Simulation summary

[LDA] RuNiGeSi in Pm, -1% biaxial strain in the (001) plane (remark: doubtful): DOS within ~0.2 eV of E_F = 0.293 states/eV per atom
[PBE] Hf2VSe6, 2D form: WF = 5.51 eV
[r²SCAN+rVV10] BP in P-6m2: elastic constant C33 = 25.59 GPa, elastic constant C44 = 5.06 GPa, VRH Poisson's ratio = 0.231; vs lab value: BP (F-43m): Poisson's ratio 0.15 (polycrystal, derived from nanoindentation modulus and X-ray bulk modulus)
[BLYP] Au2CuIn in P3m1 (remark: doubtful: it includes the strain energy of another functional's geometry): heat of formation = 0.21 eV atom⁻¹